Compound & Symmetry & Case & experimental value & Functional & Remark & Result \\
\hline
Sr7Cu16MgO24 & Cm & - & - & r2SCAN+U & - & cell volume per atom 12.9 Å^3/atom \\
Cd$_2$P$_4$SiSn & I$\bar{4}$, #82 & $\mathrm{As_{Sn}}$ & - & the study of a defect (r2SCAN, along one configuration coordinate) & - & defect luminescence FWHM at 300 K 0.26 eV; total Huang-Rhys (HR) factor of the defect centre 5.5 \\
Al$_{40}$O$_{96}$PSc$_{23}$ & C222, #21 & - & - & r²SCAN & - & enthalpy of formation -3.43 eV atom⁻¹ \\
epsilon-dititanium nitride & P4$_2$/mnm, #136 & - & volume = 12.37 Å³/atom (diffraction) & r²SCAN & - & cell volume per atom 12.3 Å^3/atom \\
FeKO$_4$P & P2$_1$/c, #14 & - & - & r2SCAN+U & - & bulk modulus K 50 GPa \\
CLa$_4$ & Pm$\bar{3}$m, #221 & - & - & r²SCAN & - & magnetic moment per atom 0.37 μB/atom \\
K$_4$SnO$_4$ (potassium orthostannate) & P$\bar{1}$, #2 & - & - & r²SCAN & - & bulk modulus K 39 GPa \\
stannite copper cadmium germanium selenide & - & - & - & HSE & - & cell volume per atom 23.4 Å^3/atom \\
GeSc$_5$Te$_4$ & I4/m, #87 & - & - & GGA-PBEsol & - & magnetic moment per atom 0.00 μB/atom \\
Cu$_7$NiO$_{28}$Sr$_{16}$ & P1, #1 & - & - & r2SCAN+U & - & D$_{calc}$ 5.42 g/cm^3 \\
Ba$_3$N$_2$OZn & P4/mmm, #123 & - & - & r²SCAN & - & cell volume per atom 22.1 Å^3/atom \\
AgBaBi & P6$_3$/mmc, #194 & - & - & r2SCAN+rVV10 & - & enthalpy of formation -0.79 eV atom⁻¹ \\
AuI$_7$Pb$_2$ (111) surface & P$\bar{1}$, #2 & - & - & r2SCAN+rVV10 & - & γ$_{surf}$ 0.23 J m⁻² \\
Sc3RuC4 & Immm & (100) surface & - & r2SCAN+rVV10 & - & γ$_{surf}$ 2.52 J m⁻² \\
antiperovskite Fe$_3$NRh (310) surface & - & - & - & r²SCAN & - & electron work function 4.15 eV \\
Ca3Mn2O7 & Cmc21 & - & - & r²SCAN & - & elongation ratio of the Wulff shape 1.056; area fraction of the dominant facet family in the Wulff shape 40 %; weighted surface energy of the Wulff shape 1.16 J m⁻² \\
CaPd$_3$Sb$_2$ & C2/m, #12 & - & - & r²SCAN & - & enthalpy of formation -0.74 eV atom⁻¹ \\
Hf$_{27}$N$_{54}$TaZr$_{26}$ & P$\bar{1}$, #2 & - & - & r²SCAN & - & enthalpy of formation -1.90 eV atom⁻¹ \\
Si$_2$ON$_2$ (disilicon dinitride oxide) & Cmc2$_1$, #36 & - & - & evGW0 & - & calculated electronic band gap 7.97 eV \\
Bi$_3$S$_6$Sc & R$\bar{3}$, #148 & - & - & r2SCAN+rVV10 & - & D$_{calc}$ 5.51 g/cm^3; E$_{hull}$ (compound itself excluded from the hull) 61 meV per atom; cohesive energy E$_c$ 3.84 eV atom⁻¹ \\
Ag$_2$CdSnTe$_4$ & I$\bar{4}$2m, #121 & - & - & the study of doping limits (r2SCAN, against HSE06's band edges) & - & n-type Fermi-level limit below E$_C$ 0.051 eV; p-type Fermi level limit above E$_v$ 0.02 eV \\
Te$_5$Ti (021) surface & Cmcm, #63 & - & - & optB86b-vdW & - & γ$_{surf}$ 0.28 J m⁻² \\
Ge$_3$Hf$_5$ (0001) surface & P6$_3$/mcm, #193 & - & - & r²SCAN & on the Hf side of (0001), next to Hf & E$_a$(CH$_4$* dissociation, r2SCAN) 0.45 eV; r2SCAN E$_{act}$ for surface dissociation of CH$_4$ (gas-phase initial state) 0.151 eV; r2SCAN final-state (FS) energy of CH$_4$ split into neighbouring adsorbates -1.41 eV; E$_{TS}$(CH$_4$ dissociation, r²SCAN) 0.15 eV \\
KRhSn & P4/nmm & - & - & r²SCAN & - & modulus of elasticity in shear 16 GPa; elastic modulus (E) 39 GPa \\
AlS & R3m & - & - & r²SCAN & - & D$_{calc}$ 2.16 g/cm^3; E$_{hull}$ (compound itself excluded from the hull) 18 meV per atom; cohesive energy E$_c$ 4.29 eV atom⁻¹ \\
zinc-blende aluminum monophosphide & F$\bar{4}$3m, #216 & - & - & r²SCAN & - & cell volume per atom 20.5 Å^3/atom \\
alpha-PbO2 & Pbcn & - & - & r²SCAN & - & magnetic moment per atom 0.00 μB/atom \\
O$_4$TiV (011) surface & C222$_1$, #20 & - & - & r2SCAN+U+rVV10 & - & γ$_{surf}$ 1.14 J m⁻² \\
PbZrO$_3$ (lead(II) zirconate) & Amm2, #38 & - & - & HSE & - & calculated minimum vertical gap between the valence and conduction bands 3.98 eV \\
Rb4BaI6 & R-3c & - & - & HSE & - & calculated minimum vertical gap between the valence and conduction bands 4.76 eV \\
As$_4$CdMgSn$_2$ & I$\bar{4}$, #82 & - & - & G0W0 with spin-orbit coupling & - & calculated electronic band gap 0.82 eV \\
GeNi$_4$V (100) surface & C2/m, #12 & - & - & r²SCAN & - & H adsorption energy (r2SCAN) -0.93 eV; energy of adsorption of CO (r²SCAN meta-GGA) -2.12 eV; r2SCAN adsorption energy of H relative to that of CO 1.19 eV \\